First-principles data

monoclinic Ta2Nb2C3 [C2/m] by r2SCAN meta-GGA -> density 11.11 g/cm³, energy above competing phases 10 meV/atom, cohesive energy 8.07 eV/atom, states at Fermi level 0.36 per eV per atom
monoclinic Sr2CdO3 [C2/c] by r2SCAN meta-GGA -> formation energy -2.3 eV/atom
ZnWO4 [P2/c] by r2SCAN (on a learned potential's structures, which DFT didn't relax again where its forces were small, with any size correction from that potential's own relaxations) -> migration barrier for O by vacancies in all three directions 2.18 eV
tetragonal BaMg2GaSi [I4mm] by RPBE -> adsorption energy of H by RPBE -0.28 eV
monoclinic Cu24Ti3IrMo4Se32 [Cm] by r2SCAN meta-GGA -> formation energy -0.5 eV/atom
tetragonal Cu4MnTe4 [I-42m] by r2SCAN meta-GGA -> formation energy -0.2 eV/atom
orthorhombic LaTiSb3 [Pbcm] by r2SCAN+rVV10 -> density 6.90 g/cm³, energy above competing phases 6 meV/atom, cohesive energy 4.39 eV/atom, states at Fermi level 0.42 per eV per atom
Co2Al [P-3m1] by r2SCAN, from the Fermi surface -> mean plasma frequency 5.72 eV
BaSn(PO4)2 [C2/m] by HSE06 hybrid DFT -> calculated band gap 6.0 eV; vs experiment: optical gap 3.65 eV (UV absorption edge, UV-Vis absorption)
trigonal SrCa2Sc6O12 [P-3] by r2SCAN+rVV10 -> density-of-states mass of the electrons 3.02 mₑ, density-of-states mass of the holes 5.90 mₑ, electrons' least distance to the next band, among the states near their edge 0.84 eV, electron mass in the lightest direction 0.34 mₑ, electron mass in the heaviest direction 32 mₑ, distance from the electrons' edge to the other spin's 0.00 eV
LiSnSbSe3 [P3m1] by HSE06 hybrid DFT -> calculated band gap 0.4 eV
orthorhombic LaMnSi2 [Cmcm] by r2SCAN meta-GGA -> shear modulus 62 GPa, Young's modulus 149 GPa
orthorhombic lithium bismuthate (LiBiO3) [Pccn], neutral Bi vacancy, bismuth chemical potential at its upper limit by r2SCAN meta-GGA -> formation energy 7.8 eV
Nb4Ru [C2/m], (510) surface by r2SCAN meta-GGA -> work function 4.4 eV
orthorhombic Fe2CuGe2(010) surface [Pmma] by r2SCAN meta-GGA -> work function 4.8 eV
cubic Cu24Ta7NbSe32 [P-43m] by r2SCANh -> calculated band gap with spin-orbit coupling 2.31 eV, density 6.11 g/cm³, energy above competing phases -1 meV/atom
Cu3AsS4 [P-43m] by r2SCAN meta-GGA -> volume 18 Å³/atom; vs experiment: Cu3AsS4 (Pmn21): volume 18.37 Å³/atom (diffraction)
orthorhombic Ag2FeSnSe4 [Pmn2_1] by r2SCAN meta-GGA -> largest atomic moment 3.33 μB, magnetisation 0.00 T, lead of parallel spins over the best other order -11 meV per magnetic atom
rhombohedral Hf4BN2 [R-3m] by DFT (PBEsol) -> volume 14 Å³/atom
monoclinic Sc3Se4 [C2/m] by r2SCAN meta-GGA -> bulk modulus 59 GPa
cubic HfNb2Re [Fm-3m] by r2SCAN meta-GGA -> volume 18 Å³/atom
C36 MgNi2(10-13) surface [P6_3/mmc] by r2SCAN meta-GGA -> surface energy 1.9 J/m2
tetragonal CuIn3Sb2Te2(114) surface [P-4m2] by r2SCAN+rVV10 -> surface energy 0.5 J/m2
monoclinic Al2Ge2O7 [C2/c], N in an interstitial position by the study of a defect (r2SCAN, against HSE06's band edges) -> defect's formation energy in mid-gap, under the growth that favours it 4.96 eV, interstitial's formation energy in mid-gap, from its element 3.93 eV